First-principles data

We ran MACE-MPA-0 (machine-learned potential) on Zn5STe4 [R3m] (remark: without LO-TO splitting) and found that its highest Γ-point phonon frequency is 273 cm^-1.
When rock-salt zirconium(III) nitride [Fm-3m] (+0.8% biaxial strain parallel to (001)) is calculated with PET-OMAD-S (machine-learned potential) (remark: without LO-TO splitting), the highest Γ-point phonon frequency is 501 cm^-1.
When YScN2 [C2/m] (-0.8% uniaxial strain along [100]) is calculated with SevenNet-0 (machine-learned potential) (remark: without LO-TO splitting), the highest Γ-point phonon frequency is 612 cm^-1.
We ran rev-vdW-DF2 on TaPbSe2 [P-6m2] (remark: without LO-TO splitting) and found that its highest Γ-point phonon frequency is 271 cm^-1.
When ZrGeH3 [Cmcm] is calculated with PET-OMat-S (machine-learned potential) (remark: without LO-TO splitting), the highest Γ-point phonon frequency is 1388 cm^-1.
We ran PET-MAD-S 1.6 (machine-learned potential) on WC-type niobium(III) nitride [P-6m2] (+1% uniaxial strain parallel to [1-100]) (remark: without LO-TO splitting) and found that its highest Γ-point phonon frequency is 514 cm^-1.
We ran PET-MAD-S 1.6+D3(BJ) (machine-learned potential) on AuAlF4 [Cmmm] (remark: without LO-TO splitting) and found that its highest Γ-point phonon frequency is 671 cm^-1.
We ran PBEsol+D3(BJ) on a two-dimensional (2D) nanosheet of dibismuth triselenide (remark: without LO-TO splitting) and found that its highest Γ-point phonon frequency is 191 cm^-1.
We ran PET-MAD-S 1.6+D3(BJ) (machine-learned potential) on WMoO4 [P-6m2] (remark: without LO-TO splitting) and found that its highest Γ-point phonon frequency is 786 cm^-1.
We ran PET-OMAD-S (machine-learned potential) on MgCdZnO3 [P3m1] (+4.5% uniaxial strain parallel to [0001]) (remark: without LO-TO splitting) and found that its highest Γ-point phonon frequency is 557 cm^-1.
In the lab, unstrained MgSiO3 (R-3) shows a highest zone-centre phonon of 802 cm⁻¹ (powder, 293 K, Raman spectroscopy). We ran MACE-MPA-0 (machine-learned potential) on magnesium metasilicate [C2/m] (-1.5% biaxial strain parallel to (100)) (remark: without LO-TO splitting) and found that its highest Γ-point phonon frequency is 1008 cm^-1.
When CoN2 [P-3m1] is calculated with vdW-DF-cx (remark: without LO-TO splitting), the highest Γ-point phonon frequency is 547 cm^-1.
We ran SevenNet-0 (machine-learned potential) on Pb2TiRuO6 [Fm-3m] (remark: without LO-TO splitting) and found that its highest Γ-point phonon frequency is 734 cm^-1.
When Ti6ZnSn [P-6m2] is calculated with PET-OMAD-S (machine-learned potential) (remark: without LO-TO splitting), the highest Γ-point phonon frequency is 273 cm^-1.
We ran r²SCAN on BaPd2P2 [P4/mmm] (remark: without LO-TO splitting) and found that its highest Γ-point phonon frequency is 347 cm^-1.
When HfZr3N4 [P4/mmm] is calculated with PET-MAD-S 1.6 (machine-learned potential) (remark: without LO-TO splitting), the highest Γ-point phonon frequency is 488 cm^-1.
When Hg5Se4Te [I-4m2] (+2% uniaxial strain parallel to [001]) is calculated with Stillinger-Weber (force field) (remark: without LO-TO splitting), the highest Γ-point phonon frequency is 213 cm^-1.
Measurements on CaO (Fm-3m) find a highest zone-centre phonon of 295 cm⁻¹ (infrared dielectric response). When B1 burnt lime is calculated with rigid-ion Morse (force field) (remark: without LO-TO splitting), the highest Γ-point phonon frequency is 391 cm^-1.
We ran SevenNet-l3i5 (machine-learned potential) on CoFeB2 [Amm2] (remark: without LO-TO splitting) and found that its highest Γ-point phonon frequency is 647 cm^-1.
We ran GGA-PBE on a two-dimensional (2D) nanosheet of CuGaSSe (remark: without LO-TO splitting) and found that its highest Γ-point phonon frequency is 297 cm^-1.
We ran LDA on Ga4C [P-43m] (remark: without LO-TO splitting) and found that its highest Γ-point phonon frequency is 480 cm^-1.
We ran GGA-PBEsol on strontium zirconium trioxide [P4/mbm] (remark: without LO-TO splitting) and found that its highest Γ-point phonon frequency is 763 cm^-1.
When manganese disilicide [I4/mcm] is calculated with CHGNet 0.3.0 (machine-learned potential) (remark: without LO-TO splitting), the highest Γ-point phonon frequency is 250 cm^-1.
When TaRhCo2 [P4/mmm] is calculated with GGA-PBEsol (remark: without LO-TO splitting), the highest Γ-point phonon frequency is 259 cm^-1.